Simulation summary

Q: What does GFN1-xTB (tight binding) give for B4N3P (No. 8) (remark: without LO-TO splitting)?
A: The highest zone-center phonon frequency is 1053 cm-1.

Q: What does DFT-PBEsol give for In3P2Sb (No. 44)?
A: The lattice constant a is 4.300 Å, the lattice constant b is 12.91 Å, the lattice constant c is 6.087 Å, the density is 5.188 g/cm³, the mean distance to the nearest neighbour is 2.588 Å and the shortest distance from P to its first shell of neighbours is 2.551 Å.

Task: estimate the DFT-r2SCAN result for IrPb (P6/mmm).
Answer: volume 21.5 Å³/atom
In the lab, IrPb (P63/mmc) shows a volume of 19.21 Å³/atom (diffraction).

Task: estimate the PET-MAD-S 1.6 (machine-learned potential) result for rock-salt SnP (Fm-3m).
Answer: shear modulus (Hill average) 40.62 GPa, Young's modulus (Hill average) 102.7 GPa, elastic constant C11 151.3 GPa, elastic constant C12 33.11 GPa, elastic constant C44 31.48 GPa and Poisson's ratio (Hill average) 0.264

Task: estimate the PET-OMat-S (machine-learned potential) result for InB3N2As2 (No. 160) (at a pressure of 8 GPa).
Answer: volume 11.9 Å³/atom

Task: estimate the DFT-PBE result for Co2MoVSi2 (No. 115) (at a pressure of 6 GPa) (remark: doubtful).
Answer: density of states within about 0.2 eV of the Fermi level 0.926 states/eV per atom

Task: estimate the GW (G0W0 from PBE) result for wurtzite AlN (P63mc).
Answer: theoretical band gap 5.97 eV
Measurements on it find a band gap of 6.2 eV (wurtzite, 300 K, direct).

Q: What does DFT-r2SCAN give for ordered Sn0.5Si0.5C (No. 160)?
A: The theoretical band gap is 1.23 eV.

Task: estimate the DFT-r2SCAN result for 10H-SiC (P3m1) (+2.4% biaxial strain in the (0001) plane).
Answer: mean electronic relative permittivity 6.733
In the lab, unstrained SiC (α) shows an electronic permittivity of 6.7 (from n squared).

Q: What does LAK give for Li2VSe2 (P-4m2) (spins ferromagnetic)?
A: The density of states within about 0.4 eV of the Fermi level is 0.260 states/eV per atom, the spin polarisation near the Fermi level is 97.78 % and the largest spin moment on one atom is 2.585 μB.

Task: estimate the PET-OMAD-S (machine-learned potential) result for rock-salt LaP (Fm-3m).
Answer: bulk modulus 68 GPa
As measured, LaP (Fm-3m) has a bulk modulus of 67 GPa.

Task: estimate the SCAN result for TiAlSnLaO6 (No. 216) (under uniaxial strain of +2% in the [111] direction).
Answer: volume 11.6 Å³/atom